Computed values

r2SCAN+D3(BJ) run on Cs2NaScH6 (Fm-3m) (remark: without LO-TO splitting) finished: ω_max(Γ) = 1340 cm-1
rVV10 run on TaWSe3Te (P3m1), -1.5% biaxial strain in the (0001) plane (remark: without LO-TO splitting) finished: ω_max(Γ) = 279 cm-1
HSE run on Zr3Sc3Ru2Pt4 (I4/mmm) finished: formation energy per atom = -1.12 eV per atom
GGA-PBEsol run on Y4AgZn (P4/mmm) finished: formation energy per atom = -0.20 eV per atom
HSE12s run on LiAuTe (P6_3mc) finished: calculated VBM–CBM gap = 0.00 eV
GGA-PBEsol run on TiSi2C3 (P3m1) finished: formation energy per atom = -0.14 eV per atom
HSE run on ordered CuGaS0.5Te1.5 (C2), +1% biaxial strain in the (001) plane finished: calculated VBM–CBM gap = 1.37 eV
r²SCAN run on MgZnCd2Te4 (Cm), -1.5% biaxial strain in the (010) plane finished: length of lattice vector a = 14.85 angstrom, length of lattice vector b = 4.593 angstrom, cell parameter along the c axis = 7.754 angstrom, density = 5.258 g cm⁻³, mean nearest-neighbour distance = 2.717 angstrom, smallest first-neighbour distance of cadmium = 2.807 angstrom
GGA-PBEsol run on K2AcLaTe4 (P2/m) finished: formation energy per atom = -1.45 eV per atom
rVV10 run on 2H-tantalum disulphide, +3% biaxial strain in the (0001) plane (remark: without LO-TO splitting) finished: ω_max(Γ) = 376 cm-1; vs experiment: unstrained TaS2 (2H, P63/mmc): highest zone-centre phonon = 404 cm⁻¹ (single crystal, 300 K, Raman spectroscopy)
PET-OMAD-S (machine-learned potential) run on zincblende gallium(III) antimonide, at 4 GPa finished: volume per atom = 26.6 Å³/atom
r²SCAN run on TlBiS2 (thallium bismuth disulfide) (R-3m) finished: formation energy per atom = -0.51 eV per atom
GW (G0W0 from HSE06) run on Mg6GeO8 (Fm-3m), at 6 GPa finished: calculated direct band gap = 7.832 eV
LAK run on Ag2ZnGeS2Te2 (Fmm2) (remark: doubtful: it includes the strain energy of another functional's geometry) finished: formation energy per atom = -0.33 eV per atom
r2SCAN+D3(BJ) run on Sb2S2Te (R-3m), -1.5% biaxial strain in the (0001) plane finished: length of lattice vector a = 3.959 angstrom, cell parameter along the c axis = 29.14 angstrom, density = 5.481 g cm⁻³, mean nearest-neighbour distance = 2.759 angstrom, smallest first-neighbour distance of antimony = 2.670 angstrom, d_max from Sb to its first coordination shell = 2.670 angstrom
GW (G0W0 from r2SCAN) run on TlInSeCl6 (I-4), -1.6% uniaxial strain along [001] finished: calculated direct band gap = 4.121 eV
GGA-PBEsol run on LiOsF6 (R-3) finished: net spin moment = 0.38 μB per atom
GGA-PBEsol run on IrPt4 (I4/m) finished: single-crystal elastic constant C33 = 417.1 GPa, single-crystal elastic constant C44 = 117.7 GPa, ν_H = 0.351, isotropic aggregate V_P = 4.507 km/s, transverse sound velocity v_t of the polycrystalline aggregate = 2.159 km/s, Debye temperature from elastic constants = 294.2 K
optB86b-vdW run on NaAuPbTe2 (P2/c) finished: volume per atom = 31.7 Å³/atom
GLLB-SC run on MgZrN2 (I4_1/amd), -3% biaxial strain in the (001) plane finished: calculated direct band gap = 2.171 eV
r2SCAN+D3(BJ) run on SiBr3 (disilicon hexabromide) (R-3), at 2 GPa finished: lowest zone-center optical phonon frequency (negative if imaginary) = 39.66 cm-1
HSE run on Ga2STe2 (Imm2), at 4 GPa finished: calculated VBM–CBM gap = 1.91 eV
r²SCAN run on Co2Pt8ZnCd (I4/mmm), at 10 GPa finished: length of lattice vector a = 3.860 angstrom, cell parameter along the c axis = 22.78 angstrom, density = 18.17 g cm⁻³, mean nearest-neighbour distance = 2.660 angstrom, smallest first-neighbour distance of zinc = 2.729 angstrom, d_max from Zn to its first coordination shell = 2.732 angstrom
r²SCAN run on CuAlGaS3Br (Cm) finished: density = 3.698 g cm⁻³, mean nearest-neighbour distance = 2.264 angstrom, length of lattice vector a = 12.46 angstrom, length of lattice vector b = 3.694 angstrom, cell parameter along the c axis = 6.644 angstrom, conventional unit cell angle β = 98.97 degrees
GGA-PBEsol run on SbNO (Cc), +1% biaxial strain in the (001) plane, other dimensions held finished: lowest zone-center optical phonon frequency (negative if imaginary) = 126.6 cm-1, mean clamped-ion dielectric constant = 4.341, directionally averaged long-wavelength refractive index = 2.083
GGA-PBEsol run on LaAuGa3 (I4mm), on the lattice of LaNiGa3 finished: electrical resistivity at 300 K = 15.8 μΩ·cm
GGA-PBEsol run on Ga3B2As5 (I-4m2) finished: volume per atom = 18.7 Å³/atom
MS0 run on VRuPt2 (P4/mmm) finished: electronic density of states near the Fermi level (within about 0.2 eV) = 0.579 states/eV per atom, mean carrier speed at the Fermi energy = 5.391 10⁵ m/s, spin polarisation of the electronic states near the Fermi level = 28.75 %, maximum local spin moment = 1.140 Bohr magnetons
MACE-MPA-0 (machine-learned potential) run on Ru2PtNi (Cmmm), +2.4% biaxial strain in the (100) plane finished: strain energy E_s = 22.10 meV atom⁻¹, mean in-plane stress (negative in compression) = 10.30 GPa
GGA-PBEsol run on AgAuGa2Te4 (P1) (remark: doubtful: differences from other cells or methods may come from unequal k-meshes, smearings or other settings) finished: highest phonon frequency at q = 0 for the cell used in the calculation = 224.4 cm-1
MS1 run on Ca3NF3 (P21/m) finished: CBM effective mass = 0.55 m0
HSE run on In2Ga2As3Sb (Amm2) finished: Debye temperature from elastic constants = 272.1 K